First-principles data

Crystal; Symmetry; System; lab value; Functional; Remark; Volume [Å^3/atom]
InAl3N4; Amm2; +3% biaxial strain in the (001) plane; -; r2SCAN; -; 11.9
infinite-layer SrCuO2; P4/mmm; +1.2% uniaxial strain along [110]; -; MACE-MPA-0 (machine-learned potential); -; 13.7
Pd5Zn; Cmmm, orthorhombic; -; -; LDA; -; 13.9
zinc-blende CdO; -; -; CdO (Fm-3m): volume 12.95 Å³/atom (diffraction); vdW-DF-cx; -; 16.2
CaZnIn; C2/m, monoclinic; -; -; PBEsol; -; 23.0
Ag5Co; P4/mmm, tetragonal; -; -; r2SCAN; -; 16.3
HfSeH2; Pmn21, orthorhombic; -; -; r2SCAN; -; 12.0
Al2B2NAs3; Cm; -; -; MACE-MPA-0 (machine-learned potential); -; 16.7
D022 MoNi3; I4/mmm; -; MoNi3 (Pmmn): volume 11.90 Å³/atom (diffraction); r2SCAN; -; 11.6
Ta2NbW5; Pmm2, orthorhombic; -; -; HSE06; -; 16.8
TaWGe2; Pm, monoclinic; -; -; LDA; -; 16.0
Cu3PSe4; I-42m; -; Cu3PSe4 (Pmn21): volume 20.45 Å³/atom (diffraction); HSE06; -; 20.8
TiVW6; P4/mmm; -; -; PBEsol; -; 15.2
La2Au2Zn4InGa; C222, orthorhombic; -; -; HSE06; -; 21.1
ZnN2F2; C2/m, monoclinic; P = 1 GPa; -; HSE06+D3(BJ); doubtful; 13.5
YSc6GaN8; Cmmm, orthorhombic; -; -; HSE06; -; 11.5
WC-type ZrS; -; biaxially strained by -2% in the (10-10) plane; unstrained ZrS (P4/nmm): volume 19.88 Å³/atom (diffraction); r2SCAN+SOC; -; 17.5
ordered Rb0.5Li0.5Br; Immm, orthorhombic; P = 3 GPa; Rb0.5Li0.5Br (Cmcm) at ambient pressure: volume 31.56 Å³/atom (diffraction); r2SCAN+D3(BJ)-ATM; -; 27.2
ZrCo2P2; P-3m1, trigonal; P = 3 GPa; -; MACE-MPA-0 (machine-learned potential); -; 13.8
Ta3Tl; P4/mmm, tetragonal; P = 1.5 GPa; -; vdW-DF3-opt1; -; 18.6
SrNiAuZn2; Cmcm; -; -; r2SCAN+rVV10; -; 19.0
Ti5Pd; Cmmm, orthorhombic; +2% uniaxial deformation along [100]; -; HSE06; -; 16.5
Hf7Ir; I4/mmm, tetragonal; -; -; PBEsol; -; 20.0
Rb2NaGaI4; P2/m, monoclinic; -; -; HSE06; -; 43.1
Pb2CdI6; P-31m, trigonal; P = 3 GPa; -; rVV10; -; 36.5
Ag2HfBr2Cl4; C2/m; -; -; PET-OMAD-S+D3(BJ) (machine-learned potential); -; 23.9
MoN2F4; P-1, triclinic; P = 2 GPa; -; rVV10; -; 14.4
YZn2Ga2; I4/mmm; at 3 GPa; -; AM05; -; 17.0
anticotunnite Li2O; -; biaxially strained by -2.4% in the (001) plane; unstrained Li2O (Fm-3m): volume 8.26 Å³/atom (diffraction); PBEsol; -; 7.3
CaYRu2Si2; P4mm; -; -; BEEF-vdW; -; 19.7
Sc3Ru2Si; P4/mmm, tetragonal; -; -; PET-OMat-S (machine-learned potential); -; 16.9
Sc2RuIn; P4/mmm, tetragonal; P = 3 GPa; Sc2RuIn (P4/mmm) at ambient pressure: volume 19.23 Å³/atom (293 K, diffraction); PBEsol; -; 18.3